AuNi3O (space group Pm-3m), neutral Ni antisite on the Au site (Ni_Au), vs. pure elements, 35 atoms/cell by r²SCAN => ΔEf 0.68 eV
Cu4NaS4 (space group P-3m1) by DFT-LDA => average DOS within approximately ±0.4 eV of the Fermi level 0.260 states/eV per atom
antiperovskite Sc3InN (space group Pm-3m) by HSE => average DOS within approximately ±0.4 eV of the Fermi level 0.383 states/eV per atom
La8AgSn2 (space group C2/m) by PET-MAD-S 1.6 (machine-learned potential) (remark: doubtful: it relaxed to a cell whose proportions differ from the given one's by over 8%) => shear modulus (VRH average) 13.49 GPa, isotropic Young's modulus in the Voigt–Reuss–Hill (VRH) scheme 36.42 GPa, Voigt-Reuss-Hill Poisson ratio ν_VRH 0.349, polycrystalline P-wave velocity 2.901 km s⁻¹, isotropic aggregate VS 1.395 km s⁻¹, Debye temperature from elastic constants 147.5 K
L12 Ir3Ti, W replacing Ir (W_Ir), 4.17% W-doped by GGA-PBEsol => lattice parameter a 3.842 Å, average distance from the impurity site to the 12 nearest atoms 2.734 Å, ΔV/V (per-atom volumes) 0.692 %
GaZn3O4 (space group I-42m), neutral Ga antisite on the Zn site (Ga_Zn) (site 1 of 2), vs. pure elements, 32 atoms/cell by PET-MAD-S 1.6 (machine-learned potential) => ΔEf 0.83 eV
Mo3RbSe3(0001) slab (space group P6_3/m), 4.5 Å thick film by SevenNet-l3i5 (machine-learned potential) => E_surf 0.64 J/m^2
Au4Ti (space group I4/m), Hf replacing Au (Hf_Au), 6.25% Hf-doped by optB88-vdW => average DOS within approximately ±0.4 eV of the Fermi level 0.726 states/eV per atom
La4Rh3 (space group I-43d), neutral La vacancy, 28-atom cell, La-rich by r²SCAN => ΔEf 2.85 eV
tetragonal AuCsBr3 perovskite(100) slab, 7.6 Å thick film by WC => ionization potential (IP) 6.38 eV
ordered Hf0.25Zr0.25Ti1.5Ge (space group Amm2) by SCAN (remark: doubtful: it includes the strain energy of another functional's geometry) => mixing enthalpy with respect to I4mm ZrTi3Ge2 and I4mm HfTi3Ge2 0.443 meV/atom
In3Rh2Sc3(10-10) slab (space group P-62m), 12.8 Å thick film by PET-OMAD-S (machine-learned potential) => E_surf 1.56 J/m^2
BaMo3Te3 (space group P63/m) by GGA-PBEsol => incompressibility 57 GPa
Cs2ThI6 (space group Fm-3m), (111) surface, 20.6 Å film by HSE => E_surf 0.03 J/m^2
VLaBaO4 (space group Cmcm) by r²SCAN => calculated electronic band gap 0.00 eV
CePdGa6 (space group P4/mmm), neutral Ce-on-Ga antisite (next to 5 Ga), 32-atom cell, from the pure elements by PET-OMat-S (machine-learned potential) => ΔEf 1.15 eV
Ir4LaSe8 (space group R-3m), Br replacing Se (Br_Se) (site 1 of 2), 1 of 16 replaced by PET-OMAD-S (machine-learned potential) => substitution energy E_sub -0.21 eV
HfScN2(110) slab (space group P4/mmm), 6.7 Å thick film by HSE => calculated electronic band gap 0.00 eV
Ga6VTi5 (space group Immm) by HSE => average DOS within approximately ±0.4 eV of the Fermi level 0.423 states/eV per atom
As3Se2 (space group R-3m) by HISS => average DOS within approximately ±0.4 eV of the Fermi level 0.348 states/eV per atom
ordered Rh2Al0.5Ga1.5Ge (space group Cm) by PET-OMat-S (machine-learned potential) => isotropic aggregate VS 2.156 km s⁻¹, Debye temperature from elastic constants 287.5 K
Ir2NdGe2(100) slab (space group P4/nmm), 4.2 Å thick film by GGA-PBEsol => E_surf 1.00 J/m^2
MoVSi4 (space group Cmme) by GGA-PBEsol => ΔEf -0.57 eV per atom
In7Te (space group Fm-3m), neutral interstitial N (N_i), 32-atom cell, Te-rich growth conditions by PET-MAD-S 1.6 (machine-learned potential) => ΔEf 1.30 eV
zinc-blende ZnTe by GGA-PBEsol => calculated max. energy gap near EF 1.236 eV, calculated HOMO-LUMO energy gap ΔEHL 1.236 eV [lab value: band gap = 2.26 eV]
Ag3FrS2 (space group P-3m1) by RS-DDH => calculated max. energy gap near EF 3.585 eV, calculated HOMO-LUMO energy gap ΔEHL 3.585 eV
TiBa2S3Se (space group Immm) by PET-OMat-S (machine-learned potential) => incompressibility 53 GPa
Ba8Au2P (space group C2/m), (100) surface, 6.6 Å film by GGA-PBEsol => E_surf 0.36 J/m^2
InAgP2Se6 (space group P-31c), nanosheet, layer number N = 1 by HISS => CBM depth below vacuum 4.05 eV
Co8VNbTi6 (space group I4/mmm) by PET-OMat-S (machine-learned potential) => shear modulus (VRH average) 58.65 GPa, isotropic Young's modulus in the Voigt–Reuss–Hill (VRH) scheme 156.3 GPa, highest zone-center phonon frequency of the computed cell 303.4 cm-1, mixing enthalpy with respect to P4/mmm Ti3VCo4 and P4/mmm Ti3NbCo4 9.198 meV/atom, Voigt-Reuss-Hill Poisson ratio ν_VRH 0.333, polycrystalline P-wave velocity 5.763 km s⁻¹
AuPd2Sc3Mg3 (space group P-62m) by GGA-PBEsol => average DOS within approximately ±0.2 eV of the Fermi level 0.882 states/eV per atom
RuFe5Ti3Si2Ge (space group Cm) by HSE => shear modulus (VRH average) 175.4 GPa, isotropic Young's modulus in the Voigt–Reuss–Hill (VRH) scheme 427.9 GPa, mixing enthalpy with respect to Imm2 Ti3Fe5RuSi3 and Imm2 Ti3Fe5RuGe3 0.431 meV/atom, Voigt-Reuss-Hill Poisson ratio ν_VRH 0.220, polycrystalline P-wave velocity 7.943 km s⁻¹, isotropic aggregate VS 4.761 km s⁻¹